First-principles data

rVV10 gives Cr₂S₃Se (space group P3m1, #156) (at 4 GPa) a V/N of 16.3 Å³ per atom.

GGA-PBEsol predicts that Al5P3As2 (space group Cm) has a hole effective mass (harmonic mean over directions) of 0.338 m_0.

GGA-PBEsol predicts that strontium zinc oxide (space group R3̄m, #166) ((101̄0) biaxial strain, ε = +2%) has an ε_s of 7.4.

vdW-DF2 predicts that InGa₂BP₄ (space group Cm, #8) (remark: doubtful: it includes the strain energy of another functional's geometry) has a formation energy from the elements of -0.12 eV per atom.

DFT-LDA gives AlBN2 (space group Pm) (at 2.5 GPa) a calculated smallest valence-to-conduction band gap at the same k-point of 3.204 eV.

GGA-PBEsol gives Cd₂ZrO₄ (space group Imma, #74) a calculated energy gap of 1.45 eV.

GGA-PBEsol gives Mn₄Zn₃GaPb₄ (space group Amm2, #38) (remark: not the ground state) a formation energy from the elements of 0.20 eV per atom.

HSE03 gives NbWAu₈ (space group Cmmm, #65) a V/N of 17.2 Å³ per atom.

GGA-PBEsol predicts that CdHg₄Zn₃Te₈ (space group R3m, #160) (remark: without LO-TO splitting) has a top zone-centre optical mode of 184 cm^-1.

PBEsol+U gives Cs2PuBr6 (space group P-3m1) a net magnetic moment μ of 0.44 μ_B/atom.

TASK predicts that kesterite Ag₂ZnSiS₄ (fixed Ag₂ZnGeS₄ cell) has a calculated energy gap of 2.96 eV. Measurements on unstrained Ag2ZnSiS4 (monoclinic, Pc) find a band gap of 3.28 eV (direct).

GGA-PBEsol predicts that SrCuAgGeS₃Se (space group P1, #1) (at 8 GPa) (remark: without LO-TO splitting) has a top zone-centre optical mode of 420 cm^-1.

DFT-LDA gives molybdenum ditelluride (space group P6̄m2, #187) (remark: doubtful: it includes the strain energy of another functional's geometry) a formation energy from the elements of -0.20 eV per atom. Measurements on MoTe2 (P21/m) find a formation enthalpy of -84 kJ/mol (powder, 298.15 K, quoted from O'Hare and Hope).

MACE-MPA-0 (machine-learned potential) predicts that Ba₃SiO (space group Imma, #74) has a formation energy from the elements of -1.23 eV per atom.

DFT-LDA predicts that CdSnS₂ (space group Amm2, #38) has a formation energy from the elements of -0.45 eV per atom.

TPSSh gives AgAlSeTe (space group I2₁2₁2₁, #24) a calculated smallest valence-to-conduction band gap at the same k-point of 1.903 eV.

GGA-PBEsol gives Ca₂ZnO₂Br₂ (space group C2/m, #12) a compression modulus of 49 GPa.

HISS predicts that NbAl2Mn3 (space group P4/mmm) has a V/N of 16.6 Å³ per atom.

HSE06+BSE gives Al₄TiSnO₁₀ (space group Amm2, #38) an E_b (lowest direct exciton) of 1.395 eV, a lowest bright exciton energy of 4.284 eV and a RI at 589 nm (incl. excitons) of 1.956.

SCAN predicts that VW (space group Pm-3m) has a density of states within about 0.2 eV of the Fermi energy of 0.788 states/eV per atom, a mean Fermi velocity ⟨v_F⟩ of 5.986 10⁵ m/s and a ΔE (vs. Cmmm phase) of -5.97 meV/atom.

r2SCAN meta-GGA predicts that AgZnPO4 (space group I-4) (+1.6% biaxial strain in the (001) plane) has an a-axis lattice constant of 5.223 Å, a c of 7.310 Å, a ρ of 4.467 g/cm3, a mean distance to the closest neighbouring atom of 1.723 Å, a shortest Zn nearest-neighbour distance of 1.950 Å and a maximum distance from Zn to its first-shell neighbors of 1.950 Å.

mBEEF gives HfZrAu₂Al₂ (space group Amm2, #38) (remark: doubtful: the cell and its end members may not have kept one structure) a mixing energy relative to ZrAuAl and HfAuAl in the P6̄m2 structure of -27.08 meV/atom.

r2SCAN meta-GGA predicts that Hf₂VSi₂Ge (space group Cmmm, #65) has a ρ of 9.152 g/cm3, a mean distance to the closest neighbouring atom of 2.597 Å, an a-axis lattice constant of 3.758 Å, a lattice parameter b of 4.647 Å, a c of 11.15 Å and an average nearest-neighbor distance at the 12-coordinate Hf site of 2.922 Å.

GGA-PBEsol gives Na₂CdGeSe₄ (space group I4̄, #82) an average high-frequency dielectric constant of 5.579, a n_∞ (orientational average) of 2.362 and a birefringence (n_e − n_o) of 0.027.